DFT results

Calculations on ZrFe6Ge6 [P6/mmm] with r²SCAN yield a largest sphere-integrated spin magnetic moment of 2.54 Bohr magnetons and an altermagnetic stabilisation energy, min E_other − min EAM of -300 meV per magnetic atom. Measurements on it find an ordered moment of 1.96 μB (for Fe, 2 K, powder neutron diffraction).

Calculations on Ga₃GeNa₃O₈ [R3̄m] with r²SCAN yield a mean atomic volume of 10.8 Å^3/atom.